crystal, space group, system, theory, result, experimental value
Mn3Ga, Pm-3m, -, SOGGA, DOS within ~0.4 eV of EF 1.360 states/eV per atom; spin polarisation in the vicinity of the Fermi level 43.85 %; max. atomic spin moment ms 1.441 μ_B; MAE per atom (> 0 for easy axis) 0.000 meV atom⁻¹; E_MCA/V (easy axis positive) 0.000 MJ/m³; M_orb for the most magnetic atomic species 0.007 μ_B, "Mn3Ga (D0_22, I4/mmm): magnetic anisotropy constant = 1 MJ/m³ (298 K); Mn3Ga (I4/mmm): ordered moment = 3 μB (powder, for Mn, neutron diffraction)"
B2 CoFe, Pm-3m, "Ge substituting for Co, 1 in 16", PBEsol, substitutional energy 0.2 eV, -
Cs2Ni3S4, P63/mmc, "bismuth incorporated on the nickel sublattice, 1 out of 12", r²SCAN, substitutional energy 2.4 eV, -
Zr2Nb2C3, R3m, "neutral niobium vacancy (3-fold site), 28-atom supercell", PBEsol, DOS within ~0.4 eV of EF 0.440 states/eV per atom, -